Calculated properties

At the LDA level, monoclinic Bi2 Ca1 O4 (C2/m, No. 12) shows a volume of 16.3 Å³/atom.
According to PBEsol, orthorhombic dicalcium lead tetraoxide (Fmmm, No. 69) (remark: doubtful: it relaxed to a cell whose proportions differ from the given one's by over 8%) has a volume of 15.0 Å³/atom. In experiments on Ca2PbO4 (Pbam), the volume is 13.73 Å³/atom (diffraction).
At the HSE06 level, orthorhombic Cu1 La1 O3 (Pbcm, No. 57) shows a volume of 13.8 Å³/atom. Experimentally, Cu1 La1 O3 (P4/mmm) has a volume of 11.59 Å³/atom (diffraction).
According to r2SCAN, orthorhombic Al1 In1 N6 Sc4 (Cmmm, No. 65) has a volume of 11.2 Å³/atom.
According to EAM (force field), rhombohedral Co1 Ni4 Pd2 (R3m, No. 160) has a volume of 12.3 Å³/atom.
At the PET-OMat-S (machine-learned potential) level, hexagonal Ag6 Ca1 La2 (P6/mmm, No. 191) shows a volume of 24.8 Å³/atom.
At the PBEsol level, ScZr2Bi (Cmcm) shows a volume of 23.5 Å³/atom.
At the r2SCAN level, zinc aluminate spinel (Fd$\bar{3}$m, No. 227) shows a volume of 9.4 Å³/atom. In experiments on it, the volume is 9.44 Å³/atom (diffraction).
At the MACE-MPA-0 (machine-learned potential) level, tetragonal C2 O1 Ti6 (P4$_2$/mnm, No. 136) shows a volume of 12.8 Å³/atom.
According to r2SCAN, tetragonal Co1 Fe6 (I4/mmm, No. 139) has a volume of 11.6 Å³/atom.
At the SevenNet-l3i5 (machine-learned potential) level, monoclinic Au2 Cu8 Si1 (C2/m, No. 12) shows a volume of 13.1 Å³/atom.
At the EAM (force field) level, Ag2CuAl2 (R-3m) shows a volume of 15.9 Å³/atom.
According to r2SCAN+D3(BJ), monoclinic ordered SnS$_{1.5}$Se$_{0.5}$ (C2/m, No. 12) has a volume of 23.9 Å³/atom.
At the PBEsol level, triclinic Cd4 Mg1 S6 Zn1 (P1, No. 1) shows a volume of 23.4 Å³/atom.
At the MACE-MPA-0 (machine-learned potential) level, La4Pd3PtP2As2O4 (Fmm2) shows a volume of 18.0 Å³/atom.
According to r2SCAN, orthorhombic Ca1 Pb1 Sn2 Te4 (Imma, No. 74) has a volume of 33.4 Å³/atom.